Computed values

Q: What does GGA-PBEsol give for Ni (Fm-3m) (spins alternating (001) planes)?
A: The volume is 10.4 Å³/atom.
In experiments on Ni (Fm-3m), the volume is 10.94 Å³/atom (diffraction).

Task: estimate the PET-OMat-S (machine-learned potential) result for In2ScGaO6 (R3) (-2.4% uniaxial strain along [11-20], other dimensions held).
Answer: energy relative to the unstrained cell 6.377 meV/atom and uniaxial stress, positive in tension -7.124 GPa

Task: estimate the GFN1-xTB (tight binding) result for W4S3Se5 (P3m1) (+1.5% biaxial strain in the (0001) plane).
Answer: volume 18.5 Å³/atom

Task: estimate the rev-vdW-DF2 result for PdNi5Sn2 (Pmm2) (+4.5% shear strain between [100] and [010]).
Answer: density of states within about 0.2 eV of the Fermi level 0.671 states/eV per atom, energy relative to the unstrained cell 5.295 meV/atom and shear stress 2.753 GPa

Task: estimate the GFN1-xTB (tight binding) result for Si4CGe3 (Amm2) (-3% uniaxial strain along [100]).
Answer: volume 19.4 Å³/atom

Q: What does EAM (force field) give for Ti2WAl5 (#25) (-1% (001) biaxial strain)?
A: The volume is 17.1 Å³/atom.

Task: estimate the GGA-PBE result for C14 Laves phase NbFe2 (ferromagnetic).
Answer: magnetic moment 0.74 μB/atom

Task: estimate the r²SCAN result for an isolated sheet of HfPbPBr (remark: doubtful: it includes the strain energy of another functional's geometry).
Answer: formation energy -0.75 eV/atom

Q: What does TPSS give for BaPb3 (#166) (under uniaxial strain of +2% in the [0001] direction)?
A: The density of states within about 0.4 eV of the Fermi level is 0.509 states/eV per atom, the energy relative to the unstrained cell is 2.418 meV/atom and the uniaxial stress, positive in tension is 1.141 GPa.

Q: What does PET-OMat-S (machine-learned potential) give for GeSe (#194) (remark: doubtful: it includes the strain energy of another functional's geometry)?
A: The formation energy is -0.16 eV/atom.
As measured, GeSe (Pnma) has a formation enthalpy of -50.3 kJ/mol (298.15 K).

Task: estimate the RPBE result for Ca2CdNiO6 (P4/mmm) (remark: doubtful: it includes the strain energy of another functional's geometry).
Answer: formation energy -1.24 eV/atom

Q: What does PET-OMat-S (machine-learned potential) give for InGa4YN6 (P3m1) (-1% biaxial strain in the (0001) plane)?
A: The volume is 13.3 Å³/atom.

Task: estimate the r²SCAN result for ordered GeSe0.5Te0.5 (#123) (under an applied pressure of 1.5 GPa).
Answer: change in volume -2.461 %

Q: What does r²SCAN give for LiVSeO4 (#62)?
A: The magnetic moment is 0.00 μB/atom.

Q: What does PET-OMAD-S (machine-learned potential) give for In3Ga2BN6 (#156)?
A: The volume is 12.5 Å³/atom.

Q: What does DFT-LDA give for Hf5CN4 (#166) (-0.75% (0001) biaxial strain)?
A: The density of states within about 0.2 eV of the Fermi level is 0.277 states/eV per atom, the energy relative to the unstrained cell is 2.377 meV/atom and the mean in-plane stress, positive in tension is -4.047 GPa.